Calculated properties

MnCoSi [P63/mmc]; DFT (PBEsol); lattice parameter a: 3.919 angstrom; lattice constant c: 4.910 angstrom; density: 7.219 g/cm3; mean NN distance: 2.327 angstrom; average bond length from Co to its 11 closest atoms: 2.468 angstrom [experiment: a = 4.03, c = 5.29 Å (hexagonal Ni2In type, 1273 K)]
trigonal ordered ZnS₀.₅Se₀.₅ [P3m1]; r2SCAN meta-GGA; lattice parameter a: 3.900 angstrom; lattice constant c: 6.413 angstrom; density: 4.752 g/cm3; mean NN distance: 2.364 angstrom; average bond length from S to its 4 closest atoms: 2.358 angstrom
HfS2, sheet, two layers, parallel, S over Hf; PBE+D3(BJ); lattice parameter a: 3.607 angstrom; mean NN distance: 2.539 angstrom; thickness between the outermost atoms: 8.837 angstrom; centre-to-centre interlayer spacing: 5.931 angstrom
tetragonal NbP (niobium phosphide) [I4₁md]; DFT (PBEsol); lattice parameter a: 3.319 angstrom; lattice constant c: 11.28 angstrom; density: 6.618 g/cm3; mean NN distance: 2.518 angstrom; average bond length from P to its 6 closest atoms: 2.522 angstrom [experiment: a = 3.332 Å, density = 6.5 g/cm³ (tetragonal, 298 K)]